Compound  Symmetry  System  Method  Result  measured
α-Ga2O3  R-3c, no. 167  -  HSE06, of the electrons alone, at long wavelengths  birefringence 0.028; optical refractive index 1.959  Ga2O3 (R-3c): refractive index = 2.01 (film, 269 nm, at 633 nm, spectroscopic ellipsometry)
Ca5Si2Sb  I4/mcm  -  DFT-r2SCAN  B_0 44 GPa  -
tetragonal CuIn3P2S2  P-4m2, no. 115  -  DFT-r2SCAN  high-frequency dielectric constant ε_∞ (r2SCAN) 9.91  -
cubic CaF2  Fm-3m, no. 225  -  first-order quasi-harmonic phonons in HSE06 (with r2SCAN's k-mesh correction)  absolute ratio of negative- to positive-Grüneisen mode contributions to thermal expansion at 300 K (HSE06) 0.00 %  -
OsGa3  P42/mnm  -  mBJ  computed offset of the smallest direct gap above E_g from the modified Becke–Johnson (mBJ) potential 0.29 eV  -
RbTbZnTe3  Cmcm  (011) surface  r2SCAN+rVV10  surface energy per unit area 0.42 J m-2  -
monoclinic Zr4InN  P2/m, no. 10  -  DFT-r2SCAN  r2SCAN resistivity of a square wire of width 8 nm at 300 K, including any spin-orbit correction 75.7 uOhm cm; electron Drude lifetime τ_D at T = 300 K from r2SCAN, with spin–orbit correction if any 11.4 fs; ρ_ph(77 K) from Ziman's formula (r2SCAN, with any SOC correction) 12.93 uOhm cm; r²SCAN intraband plasma frequency with spin-orbit coupling correction, if any 2.24 eV; r2SCAN phonon-limited temperature coefficient of resistivity α at 300 K with any correction for spin-orbit coupling 0.370 % per K; resistivity anisotropy ρ_max/ρ_min (r2SCAN, with any spin-orbit correction) 2.18  -
tetragonal KBaBi2O6  I-42m, no. 121  (110)-oriented surface  DFT-r2SCAN  surface energy per unit area 0.73 J m-2  -